Simulation summary

With PBEsol0, we obtain for F3 Ga2 in C2/m, #12 (under an applied pressure of 4 GPa) a computed bandgap energy of 3.7 eV.
Calculations on As1 Ga4 N1 P2 in Cm, #8 (+3% strain along [001], no Poisson relaxation) with DFT-HSE06 yield a computed bandgap energy of 0.2 eV.
In the lab, unstrained GaP0.5As0.5 (alloy, F-43m) shows a band gap of 2.0 eV (300 K). With WC, we obtain for CuAu-ordered GaP₀.₅As₀.₅ in P4̄m2, #115 (+2% biaxial strain parallel to (001)) a computed bandgap energy of 0.7 eV.
Calculations on Ni3Pd2Al in C2/m with DFT-r2SCAN yield a computed bandgap energy of 0.0 eV.
With evGW@r²SCAN, we obtain for AlOBr in Pmmn a computed bandgap energy of 7.7 eV.
With DFT-r2SCAN, we obtain for Cd3 Mg4 Mn1 S4 Te4 in Cm, #8 a computed bandgap energy of 1.8 eV.
With DFT-r2SCAN, we obtain for Al1 Nb2 Ru4 Ti1 in R3̄m, #166 (ordered R3̄m structure with 100% unlike-atom pairs) a computed bandgap energy of 0.0 eV.
With DFT-PBEsol, we obtain for BaSr2Ti3O9 in P-3m1 (+2.4% uniaxial strain along [11-20], other dimensions held) a computed bandgap energy of 1.7 eV.
With DFT-HSE06, we obtain for MnFe2Ni in P4/mmm (+1.6% biaxial strain in the (001) plane) a computed bandgap energy of 0.0 eV.
With DD-r²SCANH, we obtain for Cl6 Mg1 Sr2 in C2/m, #12 a computed bandgap energy of 7.3 eV.
Calculations on Ga2TeSe2 in P1 with HSEsol yield a computed bandgap energy of 1.9 eV.
With DFT-HSE06, we obtain for LiAlO₂ (lithium aluminate) in P6₃/mmc, #194 a computed bandgap energy of 5.7 eV.